rh-In2O3 / r²SCAN / volume per atom: 12.8 Å^3/atom [expt.: volume 12.61 Å³/atom (diffraction)]